At the RPBE level, the vanadium selenide VSe (space group Cmcm) (sheared by +2.25% between the [010] and [001] axes) shows a net magnetic moment of 0.00 μB per atom.
According to r2SCAN, the rubidium lithium iron fluoride Rb2LiFeF6 (space group P-3m1) has a net magnetic moment of 0.50 μB per atom.
According to WC, intermetallic Co10NiPd (space group P3m1) has a net magnetic moment of 1.46 μB per atom.
According to HSEsol, the chromium nickel selenide CrNiSe2 (space group P-3m1) (+1.6% [1-100] uniaxial strain) has a net magnetic moment of 0.50 μB per atom.
According to PBEsol, CuZn5O6 (space group P-4m2) has a net magnetic moment of 0.08 μB per atom.
According to PBE, intermetallic NbCo2 (space group P6422) (P = 4.5 GPa) has a net magnetic moment of 0.11 μB per atom.
According to PBE, intermetallic Fe4CuNi2 (space group R-3m) has a net magnetic moment of 1.72 μB per atom.
According to PBEsol, EuSiCO (space group P3m1) has a net magnetic moment of 1.54 μB per atom.
At the optB88-vdW level, intermetallic Fe2CoPd (space group P4/mmm) shows a net magnetic moment of 1.87 μB per atom.
At the PBE level, L12 Fe3Pd (space group Pm-3m) shows a net magnetic moment of 2.13 μB per atom.
In the lab, CoFe (phase not stated) shows a saturation moment per atom of 2.4 μB (293 K). According to r2SCAN, intermetallic CoFe (space group R-3m) has a net magnetic moment of 2.25 μB per atom.
At the RPBE level, intermetallic Ti3MoRuCo (space group P4mm) shows a net magnetic moment of 0.06 μB per atom.
At the r²SCAN+rVV10 level, intermetallic CoPt2NiAl4 (space group I4mm) shows a net magnetic moment of 0.12 μB per atom.
According to PBE, intermetallic FePt2Cu (space group Pmmm) (+2% [010] uniaxial strain, lateral dimensions fixed) has a net magnetic moment of 0.00 μB per atom.
According to PBE+D3(BJ), the hafnium tantalum vanadium telluride HfTaVTe6 (space group P3m1) has a net magnetic moment of 0.14 μB per atom.
At the WC level, Ba2LaRuO6 (space group C2/m) (at 5 GPa) shows a net magnetic moment of 0.30 μB per atom.
At the optB88-vdW level, Rb4CrS4 (space group P-43m) shows a net magnetic moment of 0.22 μB per atom.
At the PBEsol level, Co5Ni2SiGe3 (space group P-6m2) shows a net magnetic moment of 0.20 μB per atom.
At the PBEsol level, Fe4O3F5 (space group Amm2) shows a net magnetic moment of 0.03 μB per atom.
According to PBE, intermetallic Fe2CuNi5 (space group Pmmm) (+1% biaxial strain parallel to (001)) has a net magnetic moment of 1.12 μB per atom.
According to PBE, the manganese chromium oxide Mn3Cr3O8 (space group R-3m) (remark: not the ground state) has a net magnetic moment of 1.64 μB per atom.
According to r2SCAN, the copper tin oxide Cu2SnO4 (space group Fd-3m) has a net magnetic moment of 0.29 μB per atom.
Measurements on Fe2O3 (maghemite) find a saturation moment per atom of 0.472 μB (powder). According to LDA, the iron oxide Fe2O3 (space group R-3c) has a net magnetic moment of 0.40 μB per atom.
At the LDA (VWN) level, intermetallic MnPtPd2Ni4 (space group Pmmm) shows a net magnetic moment of 0.82 μB per atom.
As measured, CoPt (P4/mmm) has a net moment of 1.2 μB/atom. At the PBEsol level, L10 CoPt (ferromagnetically ordered) shows a net magnetic moment of 1.09 μB per atom.
At the r2SCAN level, ordered FeNi2Ge0.5Si0.5 (space group P4/mmm) (+2% biaxial strain parallel to (001)) shows a net magnetic moment of 0.90 μB per atom.
At the rVV10 level, VFeP2S6 (space group C2) (P = 2 GPa) shows a net magnetic moment of 0.10 μB per atom.
At the PBEsol level, Mn2OS (space group R-3m) (ferromagnetically ordered) shows a net magnetic moment of 2.04 μB per atom.
At the HSEsol level, the manganese telluride MnTe (space group P63/mmc) (remark: not the ground state) shows a net magnetic moment of 2.31 μB per atom.
At the PBE level, filled skutterudite SrFe4Sb12 shows a net magnetic moment of 0.12 μB per atom.
At the r2SCAN level, LiNi5O5F (space group P4/mmm) shows a net magnetic moment of 0.00 μB per atom.
At the WC level, CsMn2P2 (space group I4/mmm) (spins ferromagnetic) shows a net magnetic moment of 0.70 μB per atom.